Q: What does r2SCAN give for orthorhombic ScTi63 [Fmm2]?
A: The mass density is 4.57 g/cm³, the formation energy ΔE_cp relative to the most competing phases is 27 meV/atom, the atomization energy per atom is 4.65 eV per atom and the electronic DOS g(E_F) is 0.81 per eV per atom.

Task: estimate the r2SCAN result for orthorhombic Sr7In3O2 [Cmmm].
Answer: mass density 4.80 g/cm³, formation energy ΔE_cp relative to the most competing phases 6 meV/atom, atomization energy per atom 3.43 eV per atom and electronic DOS g(E_F) 0.32 per eV per atom

Task: estimate the RPBE result for tetragonal Pd5ZnS (001) [P4/mmm] (slab: large).
Answer: OOH adsorption energy (RPBE) 4.18 eV

Q: What does DD-r2SCANH give for alpha-Al4SiC4?
A: The calculated bandgap energy is 2.2 eV.
When it is measured, the band gap is 2.5 eV (hexagonal wurtzite-type Al4SiC4, phase modulated spectroscopic ellipsometry).

Q: What does PBEsol give for cubic BaRuGa3 [Pm-3m]?
A: The bulk elastic modulus is 84 GPa.

Q: What does r2SCANh give for triclinic Ti8SiO3(CO3)15 [P1]?
A: The calculated bandgap energy is 3.4 eV.

Q: What does r2SCAN give for inverse trirutile Cr2TeO6?
A: The shear modulus is 117 GPa and the Young's modulus E is 298 GPa.

Task: estimate the r2SCAN result for MgPd5Hg2 [I4/mmm].
Answer: heat of formation -0.4 eV per atom

Q: What does RPBE give for delta-AuSn (20-21)?
A: The E_surf is 0.4 J/m2.

Q: What does r2SCAN give for ε-tungsten semicarbide?
A: The degree of elongation of the equilibrium particle shape is 1.06, the Wulff shape flatness is 1, the fraction of the Wulff shape covered by the predominant {hkl} family is 56 %, the weighted surface energy γ̄ (Wulff shape) is 2.72 J/m2, the ΔE_f (5 nm particle) is 0.283 eV per atom and the ECS sphericity is 0.93.

Q: What does the study of adsorption in HSE06 (starting from r2SCAN's structures) give for orthorhombic W2NiB2 (112) [Immm]?
A: The O adsorption energy (HSE06) is -1.224 eV.

Q: What does r2SCAN+rVV10 give for hexagonal SrGa5 [P6/mmm]?
A: The cell volume per atom is 21 Å³/atom.